Compound  Space group  Case  Method  Remark  Result  experiment
Ag2Si4Bi5As  P1  -  PET-OMAD-S (machine-learned potential)  -  B_0 24 GPa  -
C38-type manganese aluminum germanide  -  Au_Ge, 1 out of 8  GGA-PBEsol  -  DOS within ~0.4 eV of E_F 0.438 states/eV per atom; spin polarization near E_F -20.02 %; cell spin magnetic moment 14.89 μB; max. atomic spin moment m_s 1.983 μB  -
Mg2ZnO3  Cmc21  (100) surface, 14.7 Å film  TASK  -  calculated direct band gap 4.423 eV  -
copper metasilicate  Pmma  Cr_Si, 1 out of 8  rVV10  not the ground state  calculated energy gap between occupied and unoccupied states 0.000 eV  -
gamma-silicon nitride  Fd-3m  Mg_Si (6-fold site), 16.7% Mg-doped  r²SCAN  -  calculated largest E_g near the Fermi energy 2.433 eV; calculated energy gap between occupied and unoccupied states 0.000 eV  undoped Si3N4 (Fd-3m): band gap = 4.85 eV (powder, soft X-ray emission and absorption)
Mg2Sc6O  Fm-3m  -  HSE  -  DOS within ~0.4 eV of E_F 0.696 states/eV per atom  -
BaBr₃Rb (100) surface  Pmmn  thickness t = 4.9 Å  PBEsol+D3(BJ)  -  EA 1.37 eV  -
Ba₂LaO₇Ti₂  I4/mmm  neutral V_Ti, 24-atom simulation cell, with respect to the elemental phases  DFT-LDA  doubtful: it includes the strain energy of another functional's geometry  formation energy 9.81 eV  -
CCo₂MnSc  P2/m  neutral V_Co, cell size N_atoms = 30  BEEF-vdW  -  DOS within ~0.4 eV of E_F 0.774 states/eV per atom; spin polarization near E_F -40.18 %; cell spin magnetic moment 11.62 μB; max. atomic spin moment m_s 1.548 μB  -
molybdenum oxytetrachloride  I4  N_O, 1 out of 4  rVV10  -  substitution energy E_sub 4.15 eV  -
Ag₄HfW₄Zr₃  I4mm  -  GGA-PBEsol  -  B_0 170 GPa  -
Cd₃HgS₂Te₂  R3m  Bi_Te (next to 1 Cd and 3 Hg), 1 out of 8  r2SCAN+D3(BJ)  doubtful: it includes the strain energy of another functional's geometry  substitution energy E_sub 1.27 eV  -